| formula | symmetry | system | method | remark | highest optical phonon frequency at Γ [cm⁻¹] | expt. |
|---|---|---|---|---|---|---|
| PbHgS<sub>2</sub> | P-4m2, No. 115 | at 1.5 GPa | rVV10 | without LO-TO splitting | 251 | - |
| Zr<sub>3</sub>SnSTe<sub>7</sub> | P3m1, No. 156 | - | r²SCAN+rVV10 | without LO-TO splitting | 269 | - |
| alpha-quartz GeO<sub>2</sub> | - | +1.6% [1-100] uniaxial strain, lateral dimensions fixed | DFT (r2SCAN) | without LO-TO splitting | 946 | unstrained GeO2 (P3121): highest zone-centre phonon = 960 cm⁻¹ (Raman) |
| Al<sub>2</sub>In<sub>3</sub>AsSb<sub>4</sub> | R3m, No. 160 | - | SevenNet-l3i5 (machine-learned potential) | without LO-TO splitting | 318 | - |
| Zn<sub>3</sub>YAs<sub>3</sub> | P6<sub>3</sub>/mmc, No. 194 | - | DFT (PBEsol) | without LO-TO splitting | 271 | - |
| Sr2PdGe | Amm2 | - | PET-MAD-S 1.6 (machine-learned potential) | without LO-TO splitting | 220 | - |
| Cd<sub>2</sub>SnRb<sub>2</sub>Te<sub>4</sub> | C2/m, No. 12 | - | DFT (PBEsol) | without LO-TO splitting | 161 | - |
| V5Si | Cmmm | at 4.5 GPa | hybrid DFT (HSE06) | without LO-TO splitting | 425 | - |
| In3Al2NAs4 | Imm2 | - | GFN1-xTB (tight binding) | without LO-TO splitting | 554 | - |
| CaAg<sub>2</sub>GeCl<sub>6</sub> | R3, No. 146 | - | DFT (PBEsol) | without LO-TO splitting | 238 | - |
| ZnAgPd<sub>2</sub> | Fm-3m, No. 225 | at 12 GPa | DFT (PBEsol) | without LO-TO splitting | 234 | - |
| Al<sub>5</sub>GaP<sub>6</sub> | C222, No. 21 | - | DFT (PBEsol) | without LO-TO splitting | 448 | - |
| ordered Ta<sub>0.5</sub>Nb<sub>0.5</sub>Al<sub>3</sub> | P4/mmm, No. 123 | cell parameters taken from TaNbW<sub>6</sub> | PET-OMat-S (machine-learned potential) | without LO-TO splitting | 282 | - |
| chalcostibite CuSbS<sub>2</sub> | - | under uniaxial strain of +1% in the [001] direction | DFT (PBEsol) | without LO-TO splitting | 341 | CuSbS2 (orthorhombic chalcostibite, Pnma): highest zone-centre phonon = 332 cm⁻¹ (film, Raman spectroscopy) |
| HfSSe | P2<sub>1</sub>/m, No. 11 | - | r²SCAN+rVV10 | without LO-TO splitting | 313 | - |
| t-HfO<sub>2</sub> | - | (001) biaxial strain, ε = -3.6% | DFT (PBEsol) | without LO-TO splitting | 750 | unstrained HfO2 (P21/c): highest zone-centre phonon = 773 cm⁻¹ (Raman scattering) |
| Ni<sub>3</sub>CoLu<sub>2</sub> | R-3m, No. 166 | - | hybrid DFT (HSE06) | without LO-TO splitting | 272 | - |
| Pb3ZnSe2Te2 | R-3m | - | PET-OMAD-S (machine-learned potential) | without LO-TO splitting | 145 | - |
| Ir<sub>2</sub>Si | Fm-3m, No. 225 | - | hybrid DFT (HSE06) | without LO-TO splitting | 387 | - |
| ScKO<sub>2</sub> | P6<sub>3</sub>/mmc, No. 194 | - | DFT (r2SCAN) | without LO-TO splitting | 614 | - |
| InGa2P3 | Cmc21 | - | DFT (PBEsol) | without LO-TO splitting | 379 | - |
| Pb<sub>2</sub>H<sub>2</sub>O<sub>2</sub>ClBr | P3m1, No. 156 | - | DFT (r2SCAN) | without LO-TO splitting | 3727 | - |
| CuPdLa<sub>2</sub>Ge<sub>2</sub> | P-6m2, No. 187 | under uniaxial strain of +2.4% in the [1-100] direction | DFT (r2SCAN) | without LO-TO splitting | 219 | - |
| NiMgO<sub>2</sub> | I4<sub>1</sub>/amd, No. 141 | (001) biaxial strain, ε = +2% | MACE-MPA-0 (machine-learned potential) | not the ground state; without LO-TO splitting | 444 | - |